At the HSE06 level, C5H12Cl2N2Pd (P212121) (at 4.5 GPa) shows a calculated smallest direct gap of 3.786 eV.
At the HSE06 level, BeMgGe$_2$P$_4$ (I$\bar{4}$, #82) shows a calculated smallest direct gap of 2.018 eV and a hole mass (harmonic mean over directions) of 0.321 m_e.
According to HSEsol, a 2D form of GaB$_3$N$_2$P$_2$ (uniaxial ΔL/L$_0$ = -1% along the in-plane direction orthogonal to a shortest lattice vector) has a calculated smallest direct gap of 3.109 eV.
According to HSE06, As2Te3 (R-3c) (on the lattice of Sb2Te3) has a calculated smallest direct gap of 0.855 eV. Measurements on unstrained As2Te3 (C2/m) find a band gap of 1.0 eV (298 K).
According to r2SCAN+rVV10, α-GeSe (Pnma, #62) (+3% equibiaxial strain in (001)) has a calculated smallest direct gap of 1.101 eV. Experimentally, unstrained GeSe (Pnma) has a smallest direct gap of 1.15 eV (single crystal, room-temperature absorption).
At the r²SCAN level, Mg$_3$Pb$_3$S$_2$Se$_4$ (Cm, #8) shows a calculated smallest direct gap of 1.559 eV.
According to HSE06, GeO$_2$ (I4$_1$/amd, #141) has a calculated smallest direct gap of 5.215 eV. As measured, GeO2 (rutile, P42/mnm) has a band gap of 4.68 eV (10 K, optical absorption).
At the HSE06+D3 level, HfClI3 (P63mc) (on the lattice of TiClI3) shows a calculated smallest direct gap of 3.961 eV.
At the PBEsol level, HgCsSbCl$_6$ (P312, #149) shows a calculated smallest direct gap of 2.635 eV.
At the r2SCAN0 level, ZrSn2S4Se2 (C2/m) (+1.5% biaxial strain in the (001) plane) shows a calculated smallest direct gap of 2.190 eV.
According to HSE06, Bi$_2$Ba$_4$Se (I4/mmm, #139) has a calculated smallest direct gap of 0.725 eV.
At the AM05 level, Au$_2$SrGeS$_4$ (I222, #23) shows a calculated smallest direct gap of 0.872 eV.
At the DSH level, NbAlO$_4$ (P2$_1$2$_1$2, #18) (-1% equibiaxial strain in (100)) shows a calculated smallest direct gap of 4.845 eV.
At the DD-r2SCANH level, GeSe$_2$ (I$\bar{4}$2d, #122) (+0.8% equibiaxial strain in (001)) shows a calculated smallest direct gap of 3.163 eV. Experiment gives unstrained GeSe2 (P21/c) a band gap of 2.5 eV (crystalline).
According to DSH, ZnBaO$_2$ (P3$_1$21, #152) (-1.6% equibiaxial strain in (10$\bar{1}$0)) has a calculated smallest direct gap of 5.226 eV.
At the PBEsol level, RuSb4 (C2221) shows a calculated smallest direct gap of 0.313 eV.
According to HSE06, Mg$_3$Hg$_2$S$_4$Se (I$\bar{4}$m2, #119) has a calculated smallest direct gap of 2.340 eV.
At the SCAN+rVV10 level, TaCu$_3$S$_3$Te (R3m, #160) (-2% strain applied along the [1$\bar{1}$00] axis) shows a calculated smallest direct gap of 2.251 eV.
At the r2SCAN-L level, LiH$_3$O$_2$ (C2/m, #12) (-0.75% equibiaxial strain in (001)) shows a calculated smallest direct gap of 5.409 eV.
According to HSE06, RhCaRbF$_6$ (F$\bar{4}$3m, #216) has a calculated smallest direct gap of 4.698 eV.
According to TASK, CdCaPH (P6$_3$mc, #186) (-2% equibiaxial strain in (0001)) has a calculated smallest direct gap of 2.958 eV.
According to SCAN, Zn$_3$Cd$_2$MgTe$_6$ (Pmm2, #25) has a calculated smallest direct gap of 1.376 eV.
At the r2SCAN0 level, UNa$_4$O$_5$ (I4/m, #87) (uniaxial strain ∥ [001]: +2.25%, transverse dimensions constant) shows a calculated smallest direct gap of 5.118 eV.
At the HSE06 level, Pb3SnS2Se2 (Pmm2) (+1.5% uniaxial strain along [100]) shows a calculated smallest direct gap of 0.399 eV.
According to HSE06+D3, CS$_2$ (Pnma, #62) has a calculated smallest direct gap of 4.330 eV.
At the HSE06+D3(BJ) level, Ga$_4$Se$_3$S (P6$_3$mc, #186) (uniaxial strain ∥ [1$\bar{1}$00]: +2.4%, transverse dimensions constant) shows a calculated smallest direct gap of 1.742 eV.
According to HSE06+D3, C$_6$H$_{14}$Fe$_2$N$_4$O$_4$Se$_2$ (P$\bar{1}$, #2) has a calculated smallest direct gap of 2.439 eV and a hole mass (harmonic mean over directions) of 2.470 m_e.
According to HSE12s, CaBAsO5 (P3121) has a calculated smallest direct gap of 5.679 eV.
At the HSE06+D3(BJ) level, C$_{28}$H$_{30}$O$_2$S$_2$ (P$\bar{1}$, #2) (at a pressure of 3 GPa) (remark: doubtful: the cell isn't fully relaxed) shows a calculated smallest direct gap of 1.409 eV and a hole mass (harmonic mean over directions) of 1.535 m_e.
According to DD-r2SCANH, NbYbO$_4$ (I4$_1$/amd, #141) (remark: 4f levels left out) has a calculated smallest direct gap of 6.764 eV. As measured, NbYbO4 (monoclinic fergusonite, C2/c) has a band gap of 4.9 eV (powder, UV-vis diffuse reflectance).
At the PBEsol+D3(BJ) level, In$_2$CuAgS$_4$ (I$\bar{4}$2m, #121) (shear strain of +2.25% between the [001] and [110] directions) (remark: doubtful: the gap is so narrow that the bands may be crossed or inverted) shows a calculated smallest direct gap of 0.124 eV.
According to RS-DDH, C6H22Br4N2Sn (P-1) has a calculated smallest direct gap of 6.605 eV.